| compound | symmetry | case | method | remark | volume per atom [Å^3/atom] | lab value |
|---|---|---|---|---|---|---|
| Co$_2$La$_2$Mg | Cmmm, orthorhombic | - | DFT-PBEsol | - | 22.8 | - |
| Bi$_2$Li$_2$O$_2$SSe | P4mm, tetragonal | - | HSE06+D3 | - | 16.6 | - |
| AuIn$_2$ | Fm$\bar{3}$m, cubic | - | DFT-PBEsol | - | 23.4 | volume 22.91 Å³/atom (diffraction) |
| CaS$_4$Sr$_3$ | P4/mmm, tetragonal | - | mBEEF | - | 27.0 | - |
| Hf$_4$S$_3$Se$_5$ | Pm, monoclinic | - | HSE06+D3(BJ) | - | 23.2 | - |
| LaMg$_2$Nd | Fm$\bar{3}$m, cubic | - | DFT-r2SCAN | not the ground state | 31.7 | - |
| O$_2$Pb | Pnma, orthorhombic | - | MACE-MPA-0 (machine-learned potential) | - | 13.9 | O2Pb (P42/mnm): volume 13.87 Å³/atom (diffraction) |
| Pb$_2$SeTe$_2$Zn | I4/mmm, tetragonal | - | PET-OMat-S (machine-learned potential) | - | 31.9 | - |
| Pb$_4$Se$_3$SnTe$_2$ | I4mm, tetragonal | ε$_{biax}$ = +2% in the (001) plane | DFT-PBEsol | - | 31.3 | - |
| HfPbS$_3$ | Pm$\bar{3}$m, cubic | - | PET-OMat-S (machine-learned potential) | - | 24.4 | HfPbS3 (Pnma): volume 23.40 Å³/atom (diffraction) |
| Cs2NaTiCl6 | Fm-3m | at 6 GPa | SOGGA11 | - | 28.8 | - |
| BiCuSn | I4mm, tetragonal | - | rev-vdW-DF2 | - | 23.3 | - |
| CdPbTe$_2$ | P4/mmm, tetragonal | - | DFT-PBEsol | - | 27.9 | - |
| Cu$_3$Pd$_5$ | C2/m, monoclinic | - | DFT-PBEsol | - | 13.7 | - |
| CSe$_2$ | P4$_2$/mnm, tetragonal | - | optPBE-vdW | - | 33.2 | - |
| Fe$_3$MnNi$_8$ | Fmmm, orthorhombic | - | MACE-MPA-0 (machine-learned potential) | - | 11.3 | - |
| TlGaSSe | P63mc | - | PET-OMat-S+D3(BJ) (machine-learned potential) | - | 25.6 | - |
| C$_8$H$_6$I$_4$ | P$\bar{1}$, triclinic | - | HSE06+D3(BJ) | - | 16.3 | - |
| Ba$_2$BrKO$_6$ | Fm$\bar{3}$m, cubic | - | MACE-MPA-0 (machine-learned potential) | - | 15.5 | - |
| AlCo$_2$Ta$_2$ | P4/mbm, tetragonal | ε$_{biax}$ = +1.5% in the (001) plane | PET-OMat-S (machine-learned potential) | - | 14.8 | - |
| BaCaTaNbO6 | F-43m | +3% uniaxial strain along [001] | DFT-PBEsol | - | 13.4 | - |
| CdMgSe$_2$ | R3m, rhombohedral | - | DFT-PBEsol | - | 27.2 | - |
| CrCo2Ge | Fm-3m | -1.5% biaxial strain in the (110) plane | DFT-PBEsol | - | 11.1 | - |
| Al$_2$Fe$_3$ | Fdd2, orthorhombic | ε$_{biax}$ = -1.6% in the (010) plane | MEAM (force field) | - | 12.4 | - |